crystal & space group & case & experiment & functional & remark & result \\
\hline
RuNiSi$_2$ & P4/mmm, No. 123 & - & - & SevenNet-l3i5 (machine-learned potential) & without LO-TO splitting & ω$_{max}$(Γ) 325 1/cm \\
Sn$_2$Ge$_3$SiN$_8$ & Cm, No. 8 & under biaxial strain of +1.5% in the (001) plane & - & PBEsol & without LO-TO splitting & ω$_{max}$(Γ) 834 1/cm \\
ordered Ge$_{0.625}$Sn$_{0.375}$ & Pmm2, No. 25 & - & - & PET-MAD-S 1.6 (machine-learned potential) & - & formation energy per atom 0.03 eV per atom \\
NbMoCo$_6$ & P$\bar{6}$m2, No. 187 & - & - & r²SCAN+rVV10 & doubtful & electronic density of states near the Fermi level (within about 0.2 eV) 0.470 states/eV per atom; DOS spin polarization near E$_F$ -26.87 %; maximum local spin moment 0.744 Bohr magnetons \\
chalcopyrite CuAlS2 & I-42d & - & volume 18.57 Å³/atom (diffraction) & PBE+D3(BJ) & - & mean atomic volume 18.1 Å^3/atom \\
Li$_3$LaPAs & P3m1, No. 156 & - & - & AM05 & - & lowest zone-center optical phonon frequency (negative if imaginary) 105.1 1/cm \\
Au3CuSn4 & Pmma & +3% uniaxial strain along [001] & - & PBEsol & - & maximum first-shell Cu–neighbour separation r$_{max}$ 2.726 Å \\
Ba$_2$PCl & R$\bar{3}$m, No. 166 & [1$\bar{1}$00] axis strained by +4.5%, remaining dimensions unchanged & - & LDA & - & lowest zone-center optical phonon frequency (negative if imaginary) 69.63 1/cm \\
FePdNiPt & P4/mmm & -2.4% biaxial strain in the (001) plane & - & EAM (force field) & - & mean atomic volume 12.9 Å^3/atom \\
LiScMn2O4 & P4/nmm & - & - & PBE+U & - & mean atomic volume 12.2 Å^3/atom \\
TiMoN2 & P3m1 & -1.2% biaxial strain in the (0001) plane & - & PBE & - & unit cell dimension a 2.854 Å; unit-cell edge length c 22.17 Å; density ρ 7.297 g/cm³; average nearest-neighbour interatomic distance 2.144 Å; distance from molybdenum to the closest atom in its first coordination shell 2.175 Å; maximum first-shell Mo–neighbour separation r$_{max}$ 2.190 Å \\
ordered W$_{0.5}$Mo$_{0.5}$Al$_5$ & P312, No. 149 & [11$\bar{2}$0] axis strained by -1.5%, remaining dimensions unchanged & - & PBE & - & average nearest-neighbour interatomic distance 2.747 Å; distance from molybdenum to the closest atom in its first coordination shell 2.742 Å; maximum first-shell Mo–neighbour separation r$_{max}$ 2.842 Å \\
V$_3$WO$_8$ & Cmmm, No. 65 & - & - & r2SCAN & - & net spin moment 0.42 μB per atom \\
Hf2MoTiO8 & P-4m2 & - & - & PBEsol & - & net spin moment 0.16 μB per atom \\
InBiS$_2$ & P$\bar{6}$m2, No. 187 & - & - & PBE & doubtful: it includes the strain energy of another functional's geometry & formation energy per atom -0.11 eV per atom \\
L11 CoPt & - & ↑↓↑↓ spin stacking of (11$\bar{2}$0) planes & CoPt (P4/mmm): ordered moment 1.7 μB (powder, for Co, neutron diffraction) & PBEsol & - & electronic density of states near the Fermi level (within about 0.4 eV) 1.895 states/eV per atom; maximum local spin moment 1.463 Bohr magnetons; energy relative to the ferromagnetically initialized state 266.9 meV per Co atom \\
Ga2InP3 & P3m1 & -1.5% biaxial strain in the (0001) plane & - & PET-OMAD-S (machine-learned potential) & - & mean atomic volume 21.4 Å^3/atom \\
Al2PSb & R3m & - & - & PBE & without LO-TO splitting & ω$_{max}$(Γ) 405 1/cm \\
CaPt2Al9 & P6/mmm & - & - & PBE & - & electronic density of states near the Fermi level (within about 0.4 eV) 0.335 states/eV per atom \\
zincblende indium phosphide & F$\bar{4}$3m, No. 216 & - & band gap 1.34 eV (zincblende, 298 K, direct) & HSE06@PBE & - & computed direct band gap 1.248 eV \\
Co4GeSi3 & P21 & +3.6% uniaxial strain along [010], other dimensions held & - & r2SCAN & - & electronic density of states near the Fermi level (within about 0.4 eV) 0.497 states/eV per atom; ΔE vs. the undeformed cell 14.71 meV atom⁻¹; uniaxial stress σ (positive in tension) 10.88 GPa \\
NdCo3NiC & P6/mmm & - & - & PBE & - & mean atomic volume 12.4 Å^3/atom \\
IrNi$_2$Cu & Pmmm, No. 47 & - & - & PBE & - & unit cell dimension a 2.612 Å; unit-cell parameter b 3.616 Å; unit-cell edge length c 5.154 Å; density ρ 12.73 g/cm³; average nearest-neighbour interatomic distance 2.568 Å \\
defect chalcopyrite CdGa2Se4 & I-4 & - & electron mass 0.14 m_e (single crystal, 13 K, analysis of measured exciton spectra) & PBEsol & - & conduction-band effective mass 0.13 m_0 \\
SbI3 & P-31m & - & SbI3 (R-3): band gap 2.1 eV (single crystal, 295 K, optical absorption) & HSE06 & - & computed band-gap energy 2.24 eV \\
cubic SrF2 & Fm-3m & at 4 GPa & - & HSE06 & - & computed band-gap energy 9.14 eV \\
Rb$_4$SrNi$_3$F$_{12}$ & R$\bar{3}$m, No. 166 & - & - & r2SCAN & - & computed k-mesh bandgap (can be wider than the actual bandgap, values under 0.1 eV given as 0) 3.26 eV \\
ordered InP$_{0.5}$Sb$_{0.5}$ & P$\bar{4}$m2, No. 115 & - & - & PBEsol+D3(BJ) & - & mean atomic volume 28.7 Å^3/atom \\
Fe$_4$CoNi & Amm2, No. 38 & under +0.75% shear between [010] and [100] & - & MEAM (force field) & - & ΔE vs. the undeformed cell 0.269 meV atom⁻¹; shearing stress 0.989 GPa \\
VTaC$_2$ & R$\bar{3}$m, No. 166 & under biaxial strain of +1% in the (0001) plane & - & PET-MAD-S 1.6 (machine-learned potential) & - & mean atomic volume 10.2 Å^3/atom \\
β-Si3N4 & P63/m & - & Si3N4 (amorphous): band gap 4.8 eV (photoelectron spectroscopy) & GLLB-SC & - & computed band-gap energy 7.25 eV \\
PbHgTe$_2$ & R3m, No. 160 & +3.6% biaxial (0001) strain at constant perpendicular cell length & - & r²SCAN+D3(BJ) & - & directionally averaged hole effective mass (harmonic mean) 0.553 m_0; ΔE vs. the undeformed cell 19.81 meV atom⁻¹; ⟨σ$_∥$⟩ (tension positive) 2.190 GPa \\